DFT results

With DD-r²SCANH with spin-orbit coupling, we obtain for In4Sn3O12 in No. 2 an energy by which the lowest direct gap exceeds the band gap with the DD-r2SCANH functional of 0.04 eV.
Calculations on face-centered cubic Sr(100) surface with r²SCAN+rVV10 yield a surface energy γ of 0.43 J m⁻².
With r²SCAN+rVV10, we obtain for GaAlSb2 in No. 160 a calculated density of 4.90 g/cm^3, a decomposition energy (negative if stable) of 3 meV per atom and a cohesive energy of the solid of 3.31 eV/atom.
With r2SCAN meta-GGA, we obtain for BaGeSi3O9 in No. 40 a formation energy from the elements of -2.83 eV/atom.
Calculations on LaMg3Ag2 in P6/mmm with r2SCAN meta-GGA yield a bulk modulus B of 54 GPa.
Calculations on Pb2BrClF2 in P4mm with HSE06 hybrid DFT yield a calculated energy gap of 4.02 eV.
Calculations on CrVO4-type TlPO4 with r2SCAN meta-GGA yield a mean atomic volume of 13.1 A^3/atom. In experiments on it, the volume is 12.73 Å³/atom (diffraction).
With RPBE, we obtain for the (001) surface of Co2O(PO4) in I41/amd a hydrogen adsorption energy calculated with the RPBE functional of -0.93 eV.
With HSE06 hybrid DFT, we obtain for ZrMoO4 in No. 141 a calculated energy gap of 3.14 eV.
With r2SCAN meta-GGA, we obtain for the (10-10) surface of BaPd3Zn2 in P6/mmm a surface energy γ of 1.13 J m⁻².
Calculations on CdSnBiSb in R3m with r²SCAN+rVV10 yield a calculated density of 6.45 g/cm^3, a decomposition energy (negative if stable) of 129 meV per atom, a cohesive energy of the solid of 2.45 eV/atom and a DOS(E_F) of 0.28 per eV per atom.
With r2SCAN meta-GGA, we obtain for Zn2GeSiP4 in No. 82 an elastic shear modulus of 57 GPa and a Young's modulus (Y) of 142 GPa.
Calculations on SrBe3O4 in P-62c with r²SCAN+rVV10 yield a calculated energy gap of 4.54 eV.
With HSEsol, we obtain for La17MnSn6O36 in P1 (remark: the magnetic order is undecided) a net magnetic moment μ of 0.07 μ_B/atom.
With HSE06 hybrid DFT, we obtain for ZnZrNb2O8 in No. 15 a calculated E_g^dir of 4.96 eV and a calculated band gap with SOC of 4.85 eV.
Calculations on Mg2SiO4 in Cmc21 with r2SCAN meta-GGA yield a bulk modulus B of 190 GPa. In the lab, Mg2SiO4 (olivine, Pnma) shows a bulk modulus of 130 GPa (Voigt-Reuss-Hill average).
Calculations on MnAl2Si(10-10) surface in No. 194 with r2SCAN meta-GGA yield a r2SCAN-calculated fluorine adsorption energy ΔE_F of -1.613 eV.
With r2SCAN meta-GGA, we obtain for Mn2Pd3Sn(102) surface in No. 12 a surface energy γ of 1.29 J m⁻².
With r2SCAN meta-GGA, we obtain for HfZrIr in No. 62 a bulk modulus B of 151 GPa.
With r2SCAN meta-GGA, we obtain for SrRhBi in P21/c a net magnetic moment μ of 0.00 μ_B/atom.
With HSE06 hybrid DFT, we obtain for Hg2CdTe2Se in No. 36 a calculated energy gap of 0.48 eV.
With r2SCAN meta-GGA, we obtain for hydrogen at an interstitial site (H_{i}) in Ruddlesden–Popper Sr4Ti3O10 (remark: may include the filling of a band) a H binding energy (one added atom) of -0.93 eV.
Calculations on ZrCuGe in No. 62 with r2SCAN meta-GGA yield an elastic shear modulus of 79 GPa and a Young's modulus (Y) of 200 GPa.
With r2SCAN meta-GGA, we obtain for LaCu6 in No. 14 a formation energy from the elements of -0.11 eV/atom.
With HSE06 hybrid DFT, we obtain for zinc-blende BAs a calculated E_g^dir of 4.11 eV and a calculated band gap with SOC of 1.76 eV. Experimentally, BAs (F-43m) has a smallest direct gap of 4.12 eV (298 K, ellipsometry) and a band gap of 1.82 eV (zincblende).
With r2SCAN meta-GGA, we obtain for RhIrO4 in Cmmm a formation energy from the elements of -0.98 eV/atom.
Calculations on Sr2CdWO6 in P21/c with r2SCAN meta-GGA yield a calculated E_g^dir of 3.73 eV.
Calculations on fluorine at an interstitial site (F_{i}) in beta-CdP2 with r²SCAN, against HSE06's band edges yield a donor ionization energy of 1.49 eV, a defect acceptor level above the valence band edge of 0.65 eV and a min(E_T − E_V, E_C − E_T) for the deepest defect level of 0.65 eV.
Calculations on Cu3InO6 in No. 166 with r²SCAN+rVV10 yield a formation energy from the elements of -0.71 eV/atom.
With a learned potential, on slabs that it relaxed and DFT didn't, we obtain for Ba2ZnS3 in No. 62 an average surface energy of the equilibrium crystal shape from slabs relaxed with a machine-learned potential rather than DFT of 0.61 J m⁻², a surface area share of the dominant form in the equilibrium morphology (slabs relaxed by ML potential, not DFT) of 44 %, an equilibrium morphology flatness from MLFF-optimised slabs without DFT re-optimisation of 1.02, an equilibrium morphology elongation (slabs optimised with an ML potential, not with DFT) of 1.33 and a Wulff shape sphericity (MLIP-relaxed slabs, no DFT relaxation) of 0.90.
With r²SCAN+rVV10, we obtain for ScRu2Sn in No. 225 a net magnetic moment μ of 0.00 μ_B/atom.
Calculations on Ra8HfZr7O24 in I4/mmm with r2SCAN meta-GGA yield a surface oxygen vacancy formation energy of 5.92 eV.